Calculations on V2Au in C2/m with r²SCAN yield a lattice parameter a of 9.364 angstrom, a b lattice parameter of 3.171 angstrom, a unit-cell edge length c of 6.196 angstrom, a calculated density of 11.32 g/cm3, a mean nearest-neighbour distance of 2.552 angstrom and a β (conventional cell) of 107.6 degrees.
With r²SCAN, we obtain for Ag₂Rb₂Se₄Ti in C222 a lattice parameter a of 6.200 angstrom, a b lattice parameter of 13.80 angstrom, a unit-cell edge length c of 6.159 angstrom, a calculated density of 4.730 g/cm3, a mean nearest-neighbour distance of 2.723 angstrom and a mean nearest-neighbour (NN) distance of silver for a coordination number of 4 of 2.649 angstrom.
Calculations on BrHIn in C2/m with GGA-PBEsol (remark: doubtful) yield a lattice parameter a of 17.65 angstrom.
As measured, AlNSc3 (Pm-3m) has a = 4.4 Å (cubic). Calculations on antiperovskite AlNSc₃ with r²SCAN yield a lattice parameter a of 4.404 angstrom, a calculated density of 3.420 g/cm3, a mean nearest-neighbour distance of 2.384 angstrom and a mean nearest-neighbour (NN) distance of aluminum for a coordination number of 12 of 3.114 angstrom.
With r²SCAN, we obtain for AlAs₂Ga₂P in Cm a lattice parameter a of 13.13 angstrom, a b lattice parameter of 3.959 angstrom, a unit-cell edge length c of 5.599 angstrom, a calculated density of 4.379 g/cm3, a mean nearest-neighbour distance of 2.396 angstrom and a β (conventional cell) of 115.2 degrees.
With rVV10, we obtain for NSbSe in P2₁/c (remark: doubtful) a lattice parameter a of 8.626 angstrom.
Calculations on InKO₂ in P6₃/mmc (ε_biax = +2% in the (112̄0) plane) with r²SCAN yield a lattice parameter a of 3.346 angstrom, a unit-cell edge length c of 12.47 angstrom, a calculated density of 5.189 g/cm3, a mean nearest-neighbour distance of 2.349 angstrom, a minimum first-shell distance around K of 2.744 angstrom and a longest K bond length in the first coordination shell of 2.763 angstrom.
Calculations on RbIn4I5 in I4/m (+0.75% biaxial strain in the (001) plane) with HSE yield a lattice parameter a of 11.34 angstrom, a unit-cell edge length c of 7.112 angstrom, a calculated density of 4.279 g/cm3, a mean nearest-neighbour distance of 3.498 angstrom, a minimum first-shell distance around Rb of 3.556 angstrom and a longest Rb bond length in the first coordination shell of 3.701 angstrom.
Calculations on MgCdSe2 in P-4m2 (-1.2% biaxial strain in the (001) plane) with r²SCAN yield a lattice parameter a of 4.227 angstrom, a unit-cell edge length c of 6.110 angstrom, a calculated density of 4.481 g/cm3, a mean nearest-neighbour distance of 2.587 angstrom, a minimum first-shell distance around Se of 2.566 angstrom and a longest Se bond length in the first coordination shell of 2.651 angstrom.
With r²SCAN, we obtain for AgAl₂CuTe₄ in I4̄2m a lattice parameter a of 6.095 angstrom, a unit-cell edge length c of 12.48 angstrom, a calculated density of 5.273 g/cm3, a mean nearest-neighbour distance of 2.618 angstrom and a mean nearest-neighbour (NN) distance of aluminum for a coordination number of 4 of 2.657 angstrom.
With HSE, we obtain for Cd₂MgO₅Zn₂ in R3m (ε_biax = -1% in the (101̄0) plane) a lattice parameter a of 3.368 angstrom, a unit-cell edge length c of 41.48 angstrom, a calculated density of 5.685 g/cm3, a mean nearest-neighbour distance of 1.999 angstrom, a minimum first-shell distance around Cd of 2.141 angstrom and a longest Cd bond length in the first coordination shell of 2.184 angstrom.
Experimentally, WSe2 (P63/mmc) has a = 3.29, c = 12.95 Å (hexagonal) and a density of 9.32 g/cm³. With r2SCAN+rVV10, we obtain for 2H-tungsten diselenide a lattice parameter a of 3.300 angstrom, a unit-cell edge length c of 13.15 angstrom, a calculated density of 9.154 g/cm3 and a mean nearest-neighbour distance of 2.530 angstrom.
Experiment gives MoAs2 (C2/m) a = 9.062, b = 3.296, c = 7.715 Å (monoclinic OsGe2-type, C12/m1 setting, powder XRD, on the paper's own axes). Calculations on MoAs₂ (molybdenum diarsenide) in C2/m with r²SCAN yield a lattice parameter a of 9.071 angstrom, a b lattice parameter of 3.326 angstrom, a unit-cell edge length c of 7.740 angstrom, a calculated density of 8.023 g/cm3, a mean nearest-neighbour distance of 2.544 angstrom and a β (conventional cell) of 119.4 degrees.
With r²SCAN, we obtain for AsGa₂Sb in P4̄m2 a lattice parameter a of 4.179 angstrom, a unit-cell edge length c of 11.78 angstrom, a calculated density of 5.426 g/cm3, a mean nearest-neighbour distance of 2.542 angstrom, a minimum first-shell distance around Ga of 2.496 angstrom and a longest Ga bond length in the first coordination shell of 2.619 angstrom.
Experimentally, Cu2ZnSnS4 (I-4) has a = 5.427, c = 10.848 Å (kesterite, X-ray diffraction) and a density of 4.49 g/cm³ (tetragonal, directly measured density). With r²SCAN, we obtain for kesterite-type CZTS a lattice parameter a of 5.414 angstrom, a unit-cell edge length c of 10.82 angstrom, a calculated density of 4.601 g/cm3, a mean nearest-neighbour distance of 2.322 angstrom, a minimum first-shell distance around S of 2.299 angstrom and a longest S bond length in the first coordination shell of 2.439 angstrom.
Calculations on BaS₄Sr₃ in P4/mmm with r²SCAN yield a lattice parameter a of 4.355 angstrom, a unit-cell edge length c of 12.29 angstrom, a calculated density of 3.765 g/cm3 and a mean nearest-neighbour distance of 3.021 angstrom.
Calculations on Ba₃Bi₂FeO₉ in P3̄m1 with r²SCAN yield a lattice parameter a of 5.943 angstrom, a unit-cell edge length c of 7.306 angstrom, a calculated density of 7.652 g/cm3, a mean nearest-neighbour distance of 2.249 angstrom, a minimum first-shell distance around Fe of 2.015 angstrom and a longest Fe bond length in the first coordination shell of 2.015 angstrom.
Calculations on Ga₃PSb₂ in P3m1 (at 1 GPa) with r²SCAN yield a lattice parameter a of 4.160 angstrom, a unit-cell edge length c of 10.21 angstrom, a calculated density of 5.251 g/cm3, a mean nearest-neighbour distance of 2.492 angstrom, a minimum first-shell distance around Ga of 2.351 angstrom and a longest Ga bond length in the first coordination shell of 2.643 angstrom.
Calculations on NTaTi in P4/mmm with r²SCAN yield a lattice parameter a of 2.934 angstrom, a unit-cell edge length c of 4.404 angstrom, a calculated density of 10.63 g/cm3 and a mean nearest-neighbour distance of 2.117 angstrom.
Calculations on Zn4SSe2Te in Cm with HSE yield a lattice parameter a of 13.45 angstrom, a b lattice parameter of 4.066 angstrom, a unit-cell edge length c of 7.033 angstrom, a calculated density of 5.080 g/cm3, a mean nearest-neighbour distance of 2.436 angstrom and a β (conventional cell) of 100.2 degrees.
Calculations on half-Heusler IrSbTi in F4̄3m (at 2 GPa) with HSE yield a lattice parameter a of 6.088 angstrom, a calculated density of 10.65 g/cm3, a mean nearest-neighbour distance of 2.636 angstrom and a mean Sb-site bond distance (CN = 4) of 2.636 angstrom.
Calculations on Ag₂AlBS₄ in I4̄ (ε_biax = +0.75% in the (001) plane) with r²SCAN yield a lattice parameter a of 5.632 angstrom, a unit-cell edge length c of 9.443 angstrom, a calculated density of 4.233 g/cm3, a mean nearest-neighbour distance of 2.141 angstrom, a minimum first-shell distance around Al of 2.266 angstrom and a longest Al bond length in the first coordination shell of 2.266 angstrom.
With HSE, we obtain for Al₂GaN₄Sc in Cmmm a lattice parameter a of 5.938 angstrom, a b lattice parameter of 8.396 angstrom, a unit-cell edge length c of 2.993 angstrom, a calculated density of 5.000 g/cm3, a mean nearest-neighbour distance of 2.082 angstrom and a minimum first-shell distance around Al of 2.099 angstrom.
With r²SCAN, we obtain for I₆InLaRb₂ in R3 (at 1 GPa) a lattice parameter a of 8.972 angstrom, a unit-cell edge length c of 20.06 angstrom, a calculated density of 4.225 g/cm3, a mean nearest-neighbour distance of 3.255 angstrom and a mean La-site bond distance (CN = 6) of 3.152 angstrom.